The (100) facet of epsilon-Ag3Sn (#59) (7.2 Å slab) was studied in DFT (PBEsol), where its workfunction equals 4.52 eV.

In experiments on the (001) surface of Al (Fm-3m), the work function is 4.41 eV (fcc, (001) face). The (001) surface of Al (Fm-3m) (22.1 Å film) was studied in DFT-LDA, where its workfunction equals 4.41 eV.

A (110) surface slab of ruthenium aluminide (RuAl) (~11 Å thick, outermost Al replaced by Si) was studied in DFT (PBE), where its workfunction equals 4.75 eV.

Within PW91, the (110) facet of half-Heusler hafnium nickel tin (8.6 Å slab) is found to have a workfunction of 3.92 eV.

Within r2SCAN meta-GGA, a 2D sheet of Sn2GeTe5Se (remark: doubtful) is found to have a workfunction of 5.21 eV.

A (11-20) surface slab of tantalum nitride (TaN) (~7 Å thick, outermost Ta replaced by W) was studied in HSE06 hybrid DFT (remark: doubtful: this k-mesh is coarse for a metal), where its workfunction equals 4.92 eV.

The (100) surface of Sr2RuNbO6 (I4/m) (5.6 Å film) was studied in DFT (PBEsol) (remark: doubtful), where its workfunction equals 3.63 eV.

A (10-10) surface slab of SnCu (with a thickness of about 7 Å) was studied in AM05, where its workfunction equals 4.15 eV.

Within optB86b-vdW, a sheet of TiSnSSe3 (Cm) (2 layers) is found to have a workfunction of 5.88 eV.

The (100) facet of HfTiGeSi3 (#5) (6.5 Å slab) was studied in DFT (PBE), where its workfunction equals 4.13 eV.

Within DFT (PBEsol), the (11-20) facet of WMoN2 (#156) (7.3 Å slab) is found to have a workfunction of 4.25 eV.

In the lab, InP (F-43m) shows a work function of 4.65 eV ((110) face). Within revPBE, the (110) facet of rock-salt indium phosphide (9.7 Å slab) is found to have a workfunction of 4.46 eV.

Within DFT-LDA, a (110) surface slab of GaCo (~12 Å thick, outermost Ga replaced by Ti) is found to have a workfunction of 4.87 eV.

The (110) facet of IrInBi (#216) (6.8 Å slab) was studied in r2SCAN meta-GGA, where its workfunction equals 4.38 eV.

Within r2SCAN meta-GGA, the (110) facet of Heusler TiRu2Al (#225) (8.5 Å slab) is found to have a workfunction of 4.61 eV.

When TaC (Fm-3m) is measured, the work function is 3.8 eV. Within DFT (PBE), the (11-20) facet of WC-type tantalum carbide (7.6 Å slab) is found to have a workfunction of 4.08 eV.

Within DFT (PBE), the (110) surface of B2 CoAl (Pm-3m) (12.0 Å film) is found to have a workfunction of 4.88 eV.

Within WC, the (110) facet of lanthanum diantimonide (LaSb2) (#64) (6.6 Å slab) is found to have a workfunction of 3.63 eV.

A (001) film of Sr2FeO4 (about 12 Å thick (on the ordered crystal's own axes)) was studied in DFT (PBEsol), where its workfunction equals 2.60 eV.

Within DFT (PBE), the (100) facet of ε-dititanium nitride (9.9 Å slab) is found to have a workfunction of 3.29 eV.

Within DFT (PBEsol), the (10-10) surface of CsC8 (P6/mmm) (12.9 Å film) is found to have a workfunction of 2.88 eV.

Within DFT (PBE), the (110) facet of L10 AuCu (#123) (10.3 Å slab) is found to have a workfunction of 4.82 eV.

Within DFT-LDA, the (010) facet of Zr2NbCN2 (#44) (4.5 Å slab) is found to have a workfunction of 3.11 eV.

In experiments on C (graphene, P63/mmc), the work function is 4.6 eV (monolayer). A 2D sheet of rhombohedral graphite (carbon) (2-layer-thick film) was studied in DFT-LDA (remark: doubtful), where its workfunction equals 4.52 eV.

Within PW91, the (001) facet of selenium monosulfide (SeS) (#123) (11.0 Å slab) is found to have a workfunction of 5.21 eV.

Within DFT (PBE), the (010) facet of TaNbBi2 (#44) (3.9 Å slab) is found to have a workfunction of 4.54 eV.

Within DFT-LDA, the (100) facet of W4Mo (#12) (19.3 Å slab) is found to have a workfunction of 4.11 eV.

Measurements on W (Im-3m) find a work function of 4.47 eV (single crystal, (111) face, clean surface). Within r2SCAN meta-GGA, the (111) facet of A15 tungsten (5.5 Å slab) is found to have a workfunction of 4.37 eV.

Within PBE+rVV10L, a (11-20) surface slab of yttrium diboride (YB2) (~12 Å thick, outermost Y replaced by Sc) is found to have a workfunction of 3.65 eV.

Within DFT-LDA, a 2D sheet of TiSeTe (#160) (2-layer-thick film) is found to have a workfunction of 5.56 eV.

Within DFT-LDA, the (110) facet of ZrTi4N5 (#139) (4.3 Å slab) is found to have a workfunction of 3.01 eV.

Within rVV10, the (010) facet of CrWB2 (#38) (7.6 Å slab) (remark: doubtful) is found to have a workfunction of 4.98 eV.